formula  symmetry  system  functional  remark  result  expt.
MgZnSc4O8  F-43m  -  MACE-MPA-0 (machine-learned potential)  without LO-TO splitting  highest zone-center phonon frequency 588 cm⁻¹  -
wurtzite boron arsenide  -  -  r2SCAN  -  density 5.197 g/cm³; mean distance to the nearest neighbour 2.067 Å; lattice constant a 3.367 Å; lattice constant c 5.579 Å; mean distance from the As site to its 4 nearest neighbours 2.072 Å  BAs (F-43m): density 5.22 g/cm³
ErYGaCd  F-43m, #216  -  PET-OMat-S (machine-learned potential)  -  bulk modulus 61 GPa  -
RuCoNiSi6  I4mm, #107  -  PBEsol  -  density of states within about 0.2 eV of the Fermi level 0.395 states/eV per atom  -
Cd2SSe  P-4m2  +1.5% biaxial strain in the (001) plane  PET-OMat-S (machine-learned potential)  -  lowest optical phonon at the zone centre (negative if imaginary) 49.57 cm⁻¹  -
AuCuSn2  Pmma, #51  -  PBEsol  without LO-TO splitting  highest zone-center phonon frequency 207 cm⁻¹  -
Zn4PtSeTe4  P4mm, #99  -  PW91  doubtful  density of states within about 0.2 eV of the Fermi level 0.369 states/eV per atom  -
ScGaO3  Cm, #8  -2.4% biaxial strain in the (010) plane  r2SCAN  -  theoretical smallest direct gap 3.686 eV  -
NiAs-type NiBi  P63/mmc  -1% uniaxial strain along [0001]  PBEsol  without LO-TO splitting  highest zone-center phonon frequency 231 cm⁻¹  -
LaYO3  P3m1  -  PET-OMat-S (machine-learned potential)  -  volume 15.2 Å³ per atom  -
Sr3PdCrO6  C2/c, #15  -  PBE+U  -  largest spin moment on one atom 3.660 μB  -
TiSiC2  P3m1, #156  +1% uniaxial strain along [0001]  PBE  -  energy relative to the unstrained cell 0.434 meV/atom; uniaxial stress, positive in tension 1.535 GPa  -
Al3PAs2  Cc, #9  -  SCAN  doubtful: it includes the strain energy of another functional's geometry  energy relative to the Imm2 order -0.243 meV/atom  -
SnZnO2  C2/m, #12  -  MACE-MPA-0 (machine-learned potential)  -  bulk modulus 68 GPa  -
ordered CdSe0.75S0.25  Pm-3m, #221  -  MACE-MPA-0 (machine-learned potential)  -  volume 23.0 Å³ per atom  -
PtNiCu2  R3m  +1% biaxial strain in the (10-10) plane  PBEsol  -  net magnetic moment 0.10 μB per atom  -
wurtzite boron nitride  -  -  PET-OMAD-S (machine-learned potential)  -  volume 5.9 Å³ per atom  BN (F-43m): volume 5.91 Å³/atom (diffraction)
MgTe3  P-42_1m, #113  -  PBEsol  doubtful  hole mass (harmonic mean over directions) 0.320 m_e  -
nickel  -  -  revPBE  -  density of states within about 0.2 eV of the Fermi level 1.709 states/eV per atom; mean Fermi velocity 2.773 10⁵ m/s; spin polarisation near the Fermi level -79.22 %; shear modulus (Hill average) 91.56 GPa; Young's modulus (Hill average) 235.9 GPa; elastic constant C11 261.9 GPa  shear modulus 78.5 GPa (mean of published measurements), Young's modulus 210 GPa (298 K), C11 247 GPa (fcc, 300 K)
Ta2NbVO10  Pm, #6  -  HSEsol  -  theoretical band gap 2.91 eV  -
TiNbMo2  Fm-3m, #225  -  optB88-vdW  -  theoretical band gap 0.00 eV  -
SmCo2Ge2  I4/mmm, #139  -2.4% biaxial strain in the (001) plane  r2SCAN  doubtful: the cells may be in different spin or electronic states, so their differences needn't come from the stated change  net magnetic moment 1.17 μB per atom  -
orthorhombic perovskite barium titanate  -  -  PBE  -  formation energy -3.07 eV per atom  BaTiO3 (P4mm): formation enthalpy -1659.8 kJ/mol (298 K)
ordered GeS0.8Se0.2  Immm, #71  -  PBE  -  volume 20.6 Å³ per atom  -
ordered Ga0.75Al0.25  P4/mmm, #123  -  LDA  -  lowest optical phonon at the zone centre (negative if imaginary) -37.16 cm⁻¹  -
Cu4SnSiO8  P2/m  -  LDA  -  density of states within about 0.4 eV of the Fermi level 0.554 states/eV per atom  -
SnSi2C3  Cm, #8  on the lattice of GeSi2C3  rSCAN  -  theoretical band gap 0.00 eV  -
PbSi2CGe2  P3m1, #156  +1.6% biaxial strain in the (0001) plane  vdW-DF-C09  -  density of states within about 0.2 eV of the Fermi level 0.249 states/eV per atom  -
LiH2N  P4_2/ncm, #138  -  HSE06@PBE  -  theoretical band gap 4.88 eV  -
Bi2Sb2Se3Te3  Cm, #8  -  rev-vdW-DF2  -  theoretical smallest direct gap 0.246 eV  -
SnGeSi2O8  C2  -  PBE  -  volume 16.2 Å³ per atom  -
FeCr3S8  R-3, #148  -  MACE-MPA-0 (machine-learned potential)  -  bulk modulus 90 GPa  -